KAsO<sub>3</sub> in R-3 by r2SCAN => volume 19.2 Å³ per atom [observed: KAsO3 (P21/c): volume = 17.39 Å³/atom (300 K, diffraction)]
Cs<sub>3</sub>OH(OH)<sub>2</sub>·2H<sub>2</sub>O in Amm2 by r2SCAN => energy of formation -1.06 eV per atom
ZrMn<sub>6</sub>Sn<sub>6</sub> in P6/mmm, double counting: fixed, kelvin: 600 by PBEsol+DMFT at 600 K with a fixed double counting => magnetic ions' share of the states at the poorer edge of the gap by DMFT, taken as 0 if there is no gap or a wide band sets it 0.0 %
Na4WO5 in P-1 by PBE => volume 12.4 Å³ per atom
Hg<sub>3</sub>IBr<sub>5</sub> in Cc by r²SCAN+rVV10 => energy of formation -0.50 eV per atom
CsTlSn<sub>2</sub>Te<sub>6</sub> in P1 by HSEsol => net moment 0.00 μB per atom
ThSiI in P-3m1 by optB86b-vdW => computed band gap 0.00 eV
Mg<sub>5</sub>(OH)<sub>10</sub>·18H<sub>2</sub>O in P1 by r²SCAN+rVV10 => volume 6.7 Å³ per atom